{"compound": "B2 RuTi", "space_group": "Pm-3m", "system": "(110) surface, 8.7 Å film", "method": "PBE", "work function [eV]": 4.53}
{"compound": "HfSnS3Se", "space_group": "Cm", "method": "PBE+D3(BJ)", "average interlayer distance d [angstrom]": 5.858}
{"compound": "InTe", "space_group": "P63/mmc", "method": "HSE06@PBE", "calculated minimum direct energy gap [eV]": 0.843, "experimental value": "InTe (P63/mmc): band gap 2.1 eV (film, 1 layer, scanning tunnelling spectroscopy)"}
{"compound": "GeAsSe", "system": "In replacing Ge (InGe) (site 2 of 2) in a sheet, 1 in 8", "method": "HSE03", "electron affinity (EA) [eV]": 5.73}
{"compound": "TiAu4 (110)", "space_group": "I4/m", "system": "9.1 Å film", "method": "PBEsol", "calculated band gap [eV]": 0.00}
{"compound": "Sn2CGe (11-20)", "space_group": "R3m", "system": "7.8 Å film", "method": "LDA", "electron affinity (EA) [eV]": 4.20}
{"compound": "TiRu2GeO8", "space_group": "Immm", "method": "LDA", "density of states N(E) averaged over approximately E_F ± 0.4 eV [states/eV per atom]": 0.546, "electron spin polarization in an energy window around E_F [%]": -1.30, "max. atomic spin moment m_s [Bohr magnetons]": 0.412}
{"compound": "monoclinic Cr3Se4 (001)", "system": "5.7 Å film", "method": "PBE", "average distance from each atom to its closest neighbor [angstrom]": 2.336, "distance between the top and bottom atomic planes of the slab [angstrom]": 4.300, "minimum atomic pair distance r_min [angstrom]": 2.262}
{"compound": "Ni3Sn4 (110)", "space_group": "C2/m", "system": "11.4 Å film", "method": "LDA", "remark": "doubtful: it includes the strain energy of another functional's geometry", "surface energy [J m⁻²]": 1.38}
{"compound": "ZrN", "space_group": "I4/mmm", "system": "neutral interstitial H (H_i), under -3% of biaxial strain in the (001) plane, 32-atom cell, Zr-rich", "method": "LDA", "remark": "doubtful: it includes the strain energy of another functional's geometry", "energy of formation [eV]": 1.21}
{"compound": "WS2", "system": "neutral S vacancy defect (VS) in a sheet, 36-atom cell", "method": "HSE06", "electron affinity (EA) [eV]": 4.14}
{"compound": "ordered In0.25Ga0.75Se0.25S0.75", "space_group": "P3m1", "system": "I replacing Se (ISe), 1 in 4", "method": "SevenNet-l3i5+D3(BJ) (machine-learned potential)", "ΔE_sub [eV]": 0.29}
{"compound": "Mg2SnZnO4", "space_group": "I4mm", "system": "(110) surface, 8.7 Å film", "method": "PBEsol", "average distance from each atom to its closest neighbor [angstrom]": 2.003, "distance between the top and bottom atomic planes of the slab [angstrom]": 8.414, "minimum atomic pair distance r_min [angstrom]": 1.891}
{"compound": "Sn3Se2S4", "space_group": "P-1", "system": "2D form, 1 layer", "method": "MACE-MPA-0+D3(BJ) (machine-learned potential)", "enthalpy of formation [eV atom⁻¹]": -0.42}
{"compound": "ordered CdSe0.5Te0.5", "space_group": "P3m1", "method": "PET-OMAD-S+D3(BJ) (machine-learned potential)", "volume [A^3/atom]": 30.0}
{"compound": "Sr2MgB2O6", "space_group": "C2/m", "method": "PET-MAD-S 1.6 (machine-learned potential)", "volume [A^3/atom]": 11.3, "experimental value": "volume 11.35 Å³/atom (113 K, diffraction)"}
{"compound": "ordered Sn0.125Si0.375Ge0.5", "space_group": "Amm2", "system": "neutral Ge vacancy defect (VGe) (next to 4 Si), under -2% of biaxial strain in the (001) plane, 32-atom cell", "method": "PBE", "average nearest-neighbor outward relaxation at the defect site [angstrom]": -0.333, "largest host-atom relaxation distance [angstrom]": 0.414}
{"compound": "2H-SiC (10-10)", "space_group": "P63mc", "system": "10.7 Å film, hydrogen-capped", "method": "PBE+D3(BJ)", "E_vac − E_VBM [eV]": 4.95}
{"compound": "ordered Al2Ge0.5Si0.5S5", "space_group": "Pmn21", "system": "neutral interstitial S (S_i), 32-atom cell, from the pure elements", "method": "MACE-MPA-0 (machine-learned potential)", "energy of formation [eV]": 0.55}
{"compound": "NaSi2", "space_group": "P4132", "system": "neutral Na vacancy defect (VNa), 24-atom cell, Na-rich", "method": "LDA", "remark": "doubtful: it includes the strain energy of another functional's geometry", "energy of formation [eV]": 1.98}
{"compound": "TaAs (110)", "space_group": "I41md", "system": "7.3 Å film", "method": "PBEsol", "average distance from each atom to its closest neighbor [angstrom]": 2.532, "distance between the top and bottom atomic planes of the slab [angstrom]": 6.482, "minimum atomic pair distance r_min [angstrom]": 2.462}
{"compound": "C", "space_group": "Fmmm", "system": "2D form, 5 layers", "method": "rVV10", "work function [eV]": 4.33, "experimental value": "C (single-layer graphene, P63/mmc): work function 4.57 eV (monolayer)"}
{"compound": "LuNbO4", "space_group": "P2/c", "method": "PBEsol", "volume [A^3/atom]": 11.7}
{"compound": "ordered WS0.5Se1.5", "space_group": "Pmn21", "system": "neutral W vacancy defect (VW) (next to 3 S and 3 Se), 24-atom cell", "method": "r²SCAN+D3(BJ)", "average nearest-neighbor outward relaxation at the defect site [angstrom]": 0.030, "largest host-atom relaxation distance [angstrom]": 0.410}